{"compound": "trigonal ordered In0.25Ga0.25Al0.5N", "space_group": "P3m1", "system": "+1% (11-20) biaxial strain", "method": "HSE06@PBE", "computed lowest direct band-gap energy E_dir [eV]": 1.935}
{"compound": "MgZnO2", "space_group": "R-3m", "system": "-3% uniaxial strain along [0001]", "method": "GW (G0W0@PBEsol)", "computed lowest direct band-gap energy E_dir [eV]": 5.046, "experiment": "MgZnO2 (alloy, P63mc): band gap = 4.5 eV (film)"}
{"compound": "WMoO6", "space_group": "Pmm2", "method": "HSE06@PBE", "computed lowest direct band-gap energy E_dir [eV]": 2.303}
{"compound": "monoclinic ordered MoS0.75Se1.25", "space_group": "Pm", "method": "HSE06@PBE", "computed lowest direct band-gap energy E_dir [eV]": 1.604}